{"compound": "monoclinic BiSbSeTe₂", "space_group": "#8", "system": "under biaxial strain of -2% in the (001) plane", "method": "PBE+D3(BJ)", "mean atomic volume [Å^3/atom]": 30.1}
{"compound": "SnGe3Si12", "space_group": "Cm", "system": "+0.8% biaxial strain in the (100) plane", "method": "PET-MAD-S 1.6 (machine-learned potential)", "mean atomic volume [Å^3/atom]": 21.6}
{"compound": "zincblende ZnS", "space_group": "#216", "system": "uniaxial strain ∥ [001]: +0.8%", "method": "Stillinger-Weber (force field)", "mean atomic volume [Å^3/atom]": 19.8, "observed": "unstrained ZnS (F-43m): volume = 20.51 Å³/atom (diffraction)"}
{"compound": "orthorhombic Cu₂WS₂Se₂", "space_group": "#42", "system": "under 4 GPa pressure", "method": "PBE+D3(BJ)", "mean atomic volume [Å^3/atom]": 19.6}
{"compound": "hexagonal NbFe₆Ge₆", "space_group": "#191", "method": "SevenNet-0 (machine-learned potential)", "mean atomic volume [Å^3/atom]": 13.6, "observed": "volume = 13.40 Å³/atom (diffraction)"}
{"compound": "rhombohedral Mg₅Zn₂O₇", "space_group": "#166", "system": "uniaxial strain ∥ [112̄0]: +3%", "method": "DFT-PBEsol", "mean atomic volume [Å^3/atom]": 9.6}
{"compound": "SnSi5Ge6", "space_group": "P3m1", "method": "DFT-PBE", "mean atomic volume [Å^3/atom]": 23.4}
{"compound": "face-centered cubic W", "method": "EAM (force field)", "mean atomic volume [Å^3/atom]": 17.5, "observed": "W (Im-3m): volume = 15.85 Å³/atom (298 K, diffraction)"}
{"compound": "trigonal MgZn₂S₃", "space_group": "#156", "system": "under biaxial strain of +1% in the (0001) plane", "method": "PET-OMAD-S+D3(BJ) (machine-learned potential)", "mean atomic volume [Å^3/atom]": 19.9}
{"compound": "ferroelectric LiNbO₃", "space_group": "#161", "method": "DFT (r2SCAN)", "mean atomic volume [Å^3/atom]": 10.6, "observed": "volume = 10.62 Å³/atom (diffraction)"}
{"compound": "orthorhombic ordered Ge₀.₅Si₀.₅O₂", "space_group": "#69", "system": "under 16 GPa pressure", "method": "rigid-ion Morse (force field)", "mean atomic volume [Å^3/atom]": 17.3}
{"compound": "1T-PtSe2", "space_group": "P-3m1", "system": "at 2 GPa", "method": "PBE+D3(BJ)", "mean atomic volume [Å^3/atom]": 19.2, "observed": "PtSe2 (P-3m1) at ambient pressure: volume = 20.18 Å³/atom (diffraction)"}
{"compound": "trigonal Ga₂NAs", "space_group": "#156", "system": "under biaxial strain of +0.5% in the (101̄0) plane", "method": "PET-OMAD-S (machine-learned potential)", "mean atomic volume [Å^3/atom]": 16.7}
{"compound": "cubic LiAg₂Ge", "space_group": "#225", "method": "MACE-MPA-0 (machine-learned potential)", "mean atomic volume [Å^3/atom]": 16.5, "observed": "volume = 15.82 Å³/atom (diffraction)"}
{"compound": "Li3Cu5O4", "space_group": "C2", "method": "DFT (r2SCAN)", "mean atomic volume [Å^3/atom]": 12.4}
{"compound": "hexagonal Ge2Sb2Te5", "space_group": "P-3m1", "system": "-2.4% biaxial strain in the (0001) plane", "method": "rVV10", "mean atomic volume [Å^3/atom]": 30.8}
{"compound": "tetragonal ordered Zr₀.₂₅Ti₀.₇₅S₂", "space_group": "#115", "method": "DFT (r2SCAN)", "mean atomic volume [Å^3/atom]": 21.3}
{"compound": "PbCdTe2", "space_group": "C2/m", "system": "-1.5% biaxial strain in the (001) plane", "method": "DFT-PBEsol", "mean atomic volume [Å^3/atom]": 29.6}
{"compound": "monoclinic ordered Sb₂S₀.₅Te₂.₅", "space_group": "#6", "system": "uniaxial strain ∥ [001]: -1.5%", "method": "PET-OMat-S+D3(BJ) (machine-learned potential)", "mean atomic volume [Å^3/atom]": 30.3}
{"compound": "K2SbBiO6", "space_group": "P4/mmm", "system": "at 4 GPa", "method": "DFT-PBEsol", "mean atomic volume [Å^3/atom]": 13.4}
{"compound": "PbCdSSe", "space_group": "P-6m2", "system": "at 1.5 GPa", "method": "DFT (LDA)", "mean atomic volume [Å^3/atom]": 29.4}
{"compound": "trigonal Sn₂GeTe₃", "space_group": "#164", "method": "r2SCAN+SOC", "mean atomic volume [Å^3/atom]": 30.4}
{"compound": "Cd5S3Se2", "space_group": "R3m", "method": "DFT-PBEsol", "mean atomic volume [Å^3/atom]": 26.0}
{"compound": "InGaAl2P3As", "space_group": "Pmm2", "method": "PET-MAD-S 1.6 (machine-learned potential)", "mean atomic volume [Å^3/atom]": 22.3}
{"compound": "hexagonal LiNbO₂", "space_group": "#194", "system": "under biaxial strain of +1% in the (0001) plane", "method": "MACE-MPA-0 (machine-learned potential)", "mean atomic volume [Å^3/atom]": 10.3, "observed": "unstrained LiNbO2 (P63/mmc): volume = 9.66 Å³/atom (diffraction)"}
{"compound": "HfTi3O8", "space_group": "Cmmm", "system": "+2% uniaxial strain along [100]", "method": "GFN1-xTB (tight binding)", "mean atomic volume [Å^3/atom]": 9.8}
{"compound": "hexagonal Na₃Cl₂I", "space_group": "#187", "method": "MACE-MPA-0+D3(BJ) (machine-learned potential)", "mean atomic volume [Å^3/atom]": 25.8}
{"compound": "WMoO6", "space_group": "P21/m", "system": "+1% biaxial strain in the (001) plane", "method": "rev-vdW-DF2", "mean atomic volume [Å^3/atom]": 12.8}
{"compound": "rock-salt ScP", "space_group": "Fm-3m", "method": "DFT (r2SCAN)", "mean atomic volume [Å^3/atom]": 18.9, "observed": "volume = 18.74 Å³/atom (diffraction)"}
{"compound": "GaAl2N3", "space_group": "C222", "method": "DFT (r2SCAN)", "mean atomic volume [Å^3/atom]": 10.7}
{"compound": "tetragonal FePdB₂", "space_group": "#119", "method": "MACE-MPA-0 (machine-learned potential)", "mean atomic volume [Å^3/atom]": 9.2}
{"compound": "tetragonal Sn₂ZnO₃", "space_group": "#129", "system": "under 2 GPa pressure", "method": "DFT (LDA)", "mean atomic volume [Å^3/atom]": 15.9}